Calculated properties

crystal & symmetry & system & experiment & theory & result \\
\hline
ordered Cd$_{0.5}$Zn$_{0.5}$O & P$\bar{4}$m2 & - & - & LDA & density 6.621 g/cm³; mean distance to the nearest neighbour 2.023 Å; lattice constant a 3.304 Å; lattice constant c 9.638 Å; mean distance from the Cd site to its 4 nearest neighbours 2.150 Å \\
Ni2In3 & P-3m1 & - & a = 4.39, c = 5.3 Å (δ', D5_13) & PBEsol & density 8.896 g/cm³; mean distance to the nearest neighbour 2.614 Å; lattice constant a 4.344 Å; lattice constant c 5.275 Å; mean distance from the Ni site to its 11 nearest neighbours 2.738 Å \\
LaGdH6 & R-3m & - & - & PBE & density 6.337 g/cm³; mean distance to the nearest neighbour 2.293 Å; lattice constant a 3.821 Å; lattice constant c 18.79 Å; mean distance from the Gd site to its 8 nearest neighbours 2.300 Å \\
wurtzite copper hydride & - & - & density = 6.39 g/cm³ (wurtzite), a = 2.893, c = 4.614 Å (wurtzite) & PBE & density 6.592 g/cm³; mean distance to the nearest neighbour 1.741 Å; lattice constant a 2.864 Å; lattice constant c 4.578 Å; mean distance from the H site to its 4 nearest neighbours 1.742 Å \\
bismuth monosulfide & Fm$\bar{3}$m & - & BiS (phase not stated): density = 7.7 g/cm³ & PBE & density 7.624 g/cm³; mean distance to the nearest neighbour 2.972 Å; lattice constant a 5.944 Å; mean distance from the Bi site to its 6 nearest neighbours 2.972 Å \\
cadmium oxide & P4/nmm & - & CdO (rock salt, Fm-3m): density = 8.2386 g/cm³ (300 K, X-ray density) & PBE+D3(BJ) & density 7.700 g/cm³; lattice constant a 4.186 Å; lattice constant c 3.160 Å \\
zinc-blende Si$_{0.5}$Ge$_{0.5}$ & F$\bar{4}$3m & - & - & PBEsol & density 3.936 g/cm³; mean distance to the nearest neighbour 2.399 Å; lattice constant a 5.539 Å; shortest distance from Si to another atom 2.399 Å \\
ordered ZnS$_{0.75}$Se$_{0.25}$ & P3m1 & - & - & r2SCAN & density 4.457 g/cm³; mean distance to the nearest neighbour 2.347 Å; lattice constant a 3.852 Å; lattice constant c 12.66 Å; mean distance from the Zn site to its 4 nearest neighbours 2.365 Å \\
Na1 Nb1 O2 S1 & P4/mmm & - & - & PBEsol & density 3.926 g/cm³; mean distance to the nearest neighbour 2.224 Å; lattice constant a 3.913 Å; lattice constant c 4.971 Å; mean distance from the Nb site to its 4 nearest neighbours 1.957 Å \\
lanthanum yttrium oxide & P3m1 & - & - & PBE & density 6.032 g/cm³; mean distance to the nearest neighbour 2.356 Å; lattice constant a 3.813 Å; lattice constant c 18.09 Å; mean distance from the Y site to its first shell of neighbours 2.332 Å \\
Ge1 V1 W1 & I4mm & - & - & PBE & density 11.55 g/cm³; mean distance to the nearest neighbour 2.670 Å; lattice constant a 3.251 Å; lattice constant c 8.362 Å; mean distance from the V site to its 10 nearest neighbours 2.703 Å \\
rock-salt sodium iodide & - & (001) biaxial strain, ε = -1.2% & NaI (Fm-3m): density = 3.67 g/cm³ (undoped) & PBEsol & density 3.885 g/cm³; mean distance to the nearest neighbour 3.158 Å; shortest distance from I to its first shell of neighbours 3.158 Å; longest distance from I to its first shell of neighbours 3.212 Å; strain normal to the (001) plane 0.501 % \\
Bi1 Te2 & C2/m & - & - & r2SCAN+D3(BJ) & density 7.323 g/cm³; mean distance to the nearest neighbour 2.869 Å; lattice constant a 18.34 Å; lattice constant b 4.426 Å; lattice constant c 13.21 Å; β of the conventional cell 128.2 ° \\
GaB3N3Sb & Cm & - & - & PBE+D3(BJ) & density 4.473 g/cm³; mean distance to the nearest neighbour 1.606 Å; lattice constant a 14.56 Å; lattice constant b 2.716 Å; lattice constant c 5.222 Å; β of the conventional cell 107.0 ° \\
As2 Sc1 Y1 & P4/mmm & - & - & PBEsol & density 5.366 g/cm³; mean distance to the nearest neighbour 2.797 Å; lattice constant a 3.962 Å; lattice constant c 5.594 Å; mean distance from the As site to its 6 nearest neighbours 2.800 Å \\
gallium phosphide & P$\bar{6}$m2 & - & GaP (zincblende, F-43m): density = 4.13 g/cm³ (300 K) & PBEsol & density 4.904 g/cm³; mean distance to the nearest neighbour 2.577 Å; lattice constant a 3.555 Å; lattice constant c 3.116 Å; shortest distance from Ga to another atom 2.577 Å \\
Mg1 Pb2 S3 & P$\bar{3}$m1 & - & - & PBE & density 6.204 g/cm³; mean distance to the nearest neighbour 2.854 Å; lattice constant a 4.041 Å; lattice constant c 20.25 Å; mean distance from the Mg site to its 6 nearest neighbours 2.724 Å \\
Hf1 O4 Te1 & Cmmm & - & - & PBE & density 7.483 g/cm³; lattice constant a 7.031 Å; lattice constant b 7.064 Å; lattice constant c 3.307 Å \\
As4 Cr1 Mo1 & P2 & - & - & PBEsol & density 7.079 g/cm³; mean distance to the nearest neighbour 2.480 Å; lattice constant a 5.526 Å; lattice constant b 2.985 Å; lattice constant c 6.365 Å; β of the conventional cell 90.06 ° \\
C1 N1 Ta1 Zr1 & P3m1 & - & - & PBEsol & density 10.58 g/cm³; mean distance to the nearest neighbour 2.254 Å; lattice constant a 3.061 Å; lattice constant c 5.770 Å; mean distance from the Zr site to its 6 nearest neighbours 2.329 Å \\
trigonal selenium & - & - & density = 4.82 g/cm³ (298 K), a = 4.368, c = 4.958 Å (trigonal chain structure, x-ray diffraction) & PBE & density 4.528 g/cm³; mean distance to the nearest neighbour 2.406 Å; lattice constant c 5.055 Å; mean distance from the Se site to its 2 nearest neighbours 2.406 Å \\
WVS4 & P-3m1 & - & - & PBE+D3(BJ) & density 5.918 g/cm³; mean distance to the nearest neighbour 2.376 Å; lattice constant a 3.149 Å; lattice constant c 23.71 Å; mean distance from the W site to its 6 nearest neighbours 2.406 Å \\
Mo1 S2 Se2 V1 & P$\bar{6}$m2 & - & - & PBE+D3(BJ) & density 5.613 g/cm³; mean distance to the nearest neighbour 2.436 Å; lattice constant a 3.207 Å; lattice constant c 12.26 Å; mean distance from the V site to its 6 nearest neighbours 2.461 Å \\
BAlAsBi & P3m1 & - & - & PBE & density 5.945 g/cm³; mean distance to the nearest neighbour 2.278 Å; lattice constant a 3.952 Å; lattice constant c 6.643 Å; mean distance from the Bi site to its 3 nearest neighbours 2.429 Å \\
TaVFe2 & P4/mmm & - & - & PBEsol & density 11.44 g/cm³; mean distance to the nearest neighbour 2.474 Å; lattice constant a 2.800 Å; lattice constant c 6.363 Å; mean distance from the Fe site to its 13 nearest neighbours 2.637 Å \\
cubic perovskite cesium copper trichloride & - & - & - & PBE & density 4.070 g/cm³; mean distance to the nearest neighbour 2.696 Å; lattice constant a 4.980 Å; mean distance from the Cu site to its 6 nearest neighbours 2.490 Å \\
Al1 B1 Sb2 & P$\bar{4}$m2 & - & - & PBEsol & density 5.004 g/cm³; mean distance to the nearest neighbour 2.417 Å; lattice constant a 3.984 Å; lattice constant c 5.882 Å; mean distance from the Sb site to its 4 nearest neighbours 2.482 Å \\
monoclinic zirconia & P2$_1$/c & - & density = 5.826 g/cm³ (baddeleyite), a = 5.147, b = 5.205, c = 5.319 Å (powder XRD, on the paper's own axes) & PBE & density 5.673 g/cm³; mean distance to the nearest neighbour 2.094 Å; lattice constant a 5.190 Å; lattice constant b 5.242 Å; lattice constant c 5.379 Å; β of the conventional cell 99.68 ° \\
O8 Pb3 Si1 & C2/m & - & - & PBEsol & density 8.786 g/cm³; mean distance to the nearest neighbour 1.944 Å; lattice constant a 9.334 Å; lattice constant b 6.448 Å; lattice constant c 4.884 Å; β of the conventional cell 90.10 ° \\
PbGeC2 & P3m1 & - & - & PBEsol & density 8.453 g/cm³; mean distance to the nearest neighbour 2.066 Å; lattice constant a 3.467 Å; lattice constant c 11.47 Å; mean distance from the Ge site to its 4 nearest neighbours 2.061 Å \\
Co2Pd & I4/mcm & - & - & PBEsol & density 9.387 g/cm³; mean distance to the nearest neighbour 2.270 Å; lattice constant a 5.637 Å; lattice constant c 4.995 Å; mean distance from the Pd site to its 10 nearest neighbours 2.518 Å \\
As1 Ga1 In1 N1 & R3m & - & - & PBE & density 5.768 g/cm³; mean distance to the nearest neighbour 2.158 Å; lattice constant a 3.812 Å; lattice constant c 18.77 Å; mean distance from the N site to its 4 nearest neighbours 2.209 Å \\